Calculated properties

r²SCAN predicts that Zn3HgS2Se2 (Cm) has a mean Zn-site bond distance (CN = 4) of 2.412 angstrom.
GGA-PBE gives Cd2ZnTe3 (Cmc21, #36) (-1% equibiaxial strain in (010)) a mean atomic volume of 34 Å³/atom.
LDA predicts that Zn3SiTe (Pmmm, #47) has a crystallographic density Dx of 5.689 g cm⁻³, a mean nearest-neighbour (NN) spacing of 2.470 angstrom, a cell length a of 3.817 angstrom, a lattice constant b of 4.773 angstrom and a mean Si-site bond distance (CN = 6) of 2.412 angstrom.
GGA-PBEsol predicts that EuSrVO4 (I4mm, #107) (under uniaxial strain of +1% in the [100] direction) has a magnetic moment per atom of 1.1 μB/atom.
rigid-ion Morse (force field) gives cubic SrSnO3 a mean atomic volume of 13 Å³/atom. Experimentally, SrSnO3 (Pnma) has a volume of 13.13 Å³/atom (diffraction).
GGA-PBEsol gives MnFe2Ga (I4/mmm, #139) (+2.25% equibiaxial strain in (001)) a mean atomic volume of 11 Å³/atom.
GGA-PBE gives TiHfCN (P3m1) an electronic density of states near the Fermi level (within about 0.2 eV) of 0.579 states/eV per atom and a ⟨vF⟩ of 3.108 10⁵ m/s.
r²SCAN gives CuPF4 (R-3m, #166) (remark: doubtful) a hole conductivity effective mass (directional harmonic mean) of 2.300 m_0.